Fe$_2$CsP$_5$O$_{16}$ (Pc) by r²SCAN+U => incompressibility 51 GPa
Na2CaPuBr8 (P2/m) by r²SCAN+rVV10 => plutonium site moment 4.04 μB
CoLa$_4$O$_8$ (C2/c) by HSE06 => calculated direct band gap 2.72 eV
X2-yttrium orthosilicate by HSE06 => calculated direct band gap 6.51 eV, calculated E$_g$ (with SOC) 6.51 eV; vs experiment: optical gap = 6.69 eV (8 K)
K$_2$PS$_5$ (P$\bar{1}$) by r²SCAN+rVV10 => enthalpy of formation -0.9 eV per atom
MgScSi (Pnma) by r2SCAN => mean Sc spin moment together with the spin it induces in its surroundings 0.31 μB
C22H18Cu4I4N4S2 (P-1) by r²SCAN+rVV10 => m$_h$* (∥ a) 1.5 mₑ, hole mass m$_h$ at 3° off the b-axis 34 mₑ
MgTi4Pt5 (P4/mmm) by r2SCAN => resistivity–mean free path product along the worst axis 15.6 ×10⁻¹⁶ Ω m²
RuYO$_3$ (Pnma) by HSE06 => calculated direct band gap 1.83 eV; vs experiment: band gap = 0.07 eV (temperature dependence of resistivity)
Ca2NiIr3 (R-3m) by r2SCAN => distance between the nearest nickel and iridium atoms 2.60 angstrom, distance between the nearest calcium and iridium atoms 3.06 angstrom
SnVFe$_2$ (Fm$\bar{3}$m) by r2SCAN => distance between the nearest iron and tin atoms 2.61 angstrom, distance between the nearest iron and vanadium atoms 2.61 angstrom
In$_3$Pt$_{12}$Co (P4/mmm) by r2SCAN => Co 3d partial density of states at the Fermi level per eV per Co atom 0.62, Pt 5d partial density of states at the Fermi level per eV per Pt atom 0.86, In 5s partial density of states at the Fermi level per eV per In atom 0.14, In 5p partial density of states at the Fermi level per eV per In atom 0.10